DFT results

cinnabar-type HgSe [P3$_1$21, No. 152] by DFT (r2SCAN) => calculated band-gap energy 1.34 eV; vs lab value: HgSe (F-43m): band gap 0.0 eV (zero-gap material)
Cd1 N2 Si1 [I-42d, No. 122], P = 6 GPa by PET-OMAD-S+D3(BJ) (machine-learned potential) => volume per atom 11.2 Å³ per atom
B2 AuMg [Pm-3m, No. 221], +2.25% biaxial (001) strain at constant perpendicular cell length by DFT (r2SCAN) => average nearest-neighbour interatomic distance 2.876 Å, shortest Au–X distance (X in the first shell) 2.876 Å, maximum first-shell bond length around gold 2.876 Å
Ge1 Nb1 Ta1 [Fmmm, No. 69], -1% axial strain in the [001] direction by DFT (r2SCAN) (remark: without LO-TO splitting) => maximum zone-center phonon frequency (no LO-TO splitting) 308 cm-1
L12 Pt$_3$Sn by PET-MAD-S 1.6 (machine-learned potential) => ΔE$_f$ -0.39 eV/atom; vs lab value: formation enthalpy -200.8 kJ/mol (298 K, direct calorimetry)
Ag2 Ca1 Se2 [P-3m1, No. 164] by PET-OMAD-S (machine-learned potential) => wavenumber of the lowest-lying optical phonon at the Brillouin zone centre (negative if imaginary) 61.22 cm-1
Sr4Zn [Pm-3m] by hybrid DFT (HSE06) (remark: doubtful) => N(E) within ~0.2 eV of E$_F$ 1.401 states/eV per atom
Cd1 Ir2 Sn2 [P-3m1, No. 164], +3% biaxial (0001) strain at constant perpendicular cell length by DFT (r2SCAN) => N(E) within ~0.2 eV of E$_F$ 0.462 states/eV per atom, mean biaxial stress (tension positive) 7.771 GPa
Cu1 Mo1 Nb1 Ti1 [F-43m, No. 216], under biaxial strain of -0.5% in the (001) plane by HSEsol => calculated band-gap energy 0.00 eV
In2 N7 Sc2 Y3 [I4/mmm, No. 139] by SevenNet-l3i5 (machine-learned potential) => volume per atom 13.5 Å³ per atom
Ni1 Si1 Zr2 [P2$_1$/m, No. 11] by DFT (r2SCAN) (remark: without LO-TO splitting) => maximum zone-center phonon frequency (no LO-TO splitting) 350 cm-1
Al5 Mg1 [P-62m, No. 189], cell parameters taken from MgGa$_5$ by DFT (PBEsol) (remark: doubtful) => N(E) within ~0.2 eV of E$_F$ 0.430 states/eV per atom, Drude plasma energy ħω_p averaged over directions 10.36 eV, basal-plane Drude plasma energy ħω_p 10.28 eV
Br2 H1 Y1 [P6$_3$/mmc, No. 194], under biaxial strain of -1.2% in the (0001) plane by rSCAN => calculated direct band gap 4.149 eV
S1 Sn2 [P6$_3$/mmc, No. 194] by DFT (PBEsol) => volume per atom 23.6 Å³ per atom
Ga1 In1 S5 Te1 [P1, No. 1] by DFT (r2SCAN) => frequency of the highest optical mode at Γ in the computed cell 387.0 cm-1
F6 Sr1 Zn2 [P-31m, No. 162], +1% axial strain in the [1-100] direction by PET-MAD-S 1.6 (machine-learned potential) => energy difference ΔE with respect to the unstrained lattice 0.265 meV/atom, σ$_{uniaxial}$ (tensile > 0) 0.604 GPa
C1 Mg1 Sc1 Sn1 Ti1 [Pmmm, No. 47], +1.5% axial strain in the [010] direction by DFT (LDA) => volume per atom 16.3 Å³ per atom
Bi4 O4 S3 [Amm2, No. 38] by hybrid DFT (HSE06) => calculated direct band gap 2.398 eV
Ag1 As1 Ba1 O4 [Cmcm, No. 63] by vdW-DF-cx => volume per atom 16.8 Å³ per atom
Mo1 Ta1 Ti1 W1 [Cmm2, No. 35] by hybrid DFT (HSE06) => N(E) within ~0.2 eV of E$_F$ 0.840 states/eV per atom, average v$_F$ 4.503 10⁵ m/s
SrCO3 [Imm2] by HSE06+BSE => ground-state direct-exciton binding energy 2.830 eV, n at 589 nm including e–h interaction 1.746; vs lab value: SrCO3 (aragonite type, Pnma): refractive index 1.62 (average over the principal directions)
Au3 Ta1 [P-6m2, No. 187] by hybrid DFT (HSE06) => volume per atom 17.7 Å³ per atom
Nb2WSi6 [C222], on the lattice of V2WSi6 by optB88-vdW => N(E) within ~0.2 eV of E$_F$ 0.309 states/eV per atom
Cu1 Mo2 Rh1 [Pmm2, No. 25] by DFT (PBEsol) => VRH Poisson's ratio 0.343, longitudinal sound velocity v$_l$ (polycrystalline) 5.993 km/s, v$_t$ (polycrystal) 2.933 km/s, θ$_D$ from elastic constants 408.6 K